Simulation summary

In the lab, NbS (P63/mmc) shows a = 3.32, c = 6.46 Å (NiAs type, with excess S, X-ray powder diffraction). DFT (r2SCAN) predicts that NiAs-type NbS [P63/mmc, #194] has an a-axis length of 3.296 Å, a unit-cell parameter c of 6.633 Å, a crystal density of 6.652 g/cm³, an average nearest-neighbour interatomic distance of 2.524 Å and a mean Nb–neighbor distance (6 nearest neighbors) of 2.524 Å.
PET-OMAD-S (machine-learned potential) gives Ca2MgPAs [Cmc21, #36] a V/N of 23.9 Å³/atom.
DFT (r2SCAN) gives Ti6Al3CN2 [C2/m] (on the lattice of Hf6Al3CN2) an average nearest-neighbour interatomic distance of 2.385 Å and an average distance from the Ti site to its 3 nearest neighbors of 2.155 Å.
hybrid DFT (HSE06) predicts that L10 NiPt [P4/mmm, #123] has a lowest zone-center optical phonon frequency (negative if imaginary) of 165.4 1/cm.
PET-MAD-S 1.6+D3(BJ) (machine-learned potential) gives RbMg4PAs2 [P4/mmm, #123] a V/N of 24.7 Å³/atom.
DFT (r2SCAN) gives Ti2Sn2Te3SSe4 [P1] (+1.2% shear strain between [010] and [001]) a lowest zone-center optical phonon frequency (negative if imaginary) of 31.58 1/cm.
In the lab, BP (F-43m) shows a volume of 11.68 Å³/atom (diffraction). TM gives wurtzite BP [P63mc] a V/N of 11.5 Å³/atom.
DFT (r2SCAN) gives thallium bismuth telluride (TlBiTe2) [R3m, #160] a lowest zone-center optical phonon frequency (negative if imaginary) of 36.86 1/cm, a mean phonon thermal conductivity κph at a temperature of 300 K of 0.600 W/(m K), a 300 K lattice thermal conductivity (LTC) transverse to the c axis of 0.663 W/(m K) and an isotopically pure lattice thermal conductivity κ_pure at 300 K, averaged over x, y and z of 0.600 W/(m K).
SCAN+rVV10 predicts that W3Sn [Pm-3n] has an electronic DOS in a window of about ±0.2 eV centered on the Fermi energy of 0.480 states/eV per atom.
DFT (PBEsol) gives InAlSb2 [Pmmn] an electronic DOS in a window of about ±0.2 eV centered on the Fermi energy of 0.393 states/eV per atom.
r²SCAN+D3(BJ) predicts that YTeBr [Pmmn] (remark: doubtful) has a directional harmonic mean hole mass ⟨1/mh*⟩⁻¹ of 0.501 m_e.
In the lab, MnNi (P4/mmm) shows a volume of 11.89 Å³/atom (diffraction). MEAM (force field) gives MnNi [Cmmm] a V/N of 11.7 Å³/atom.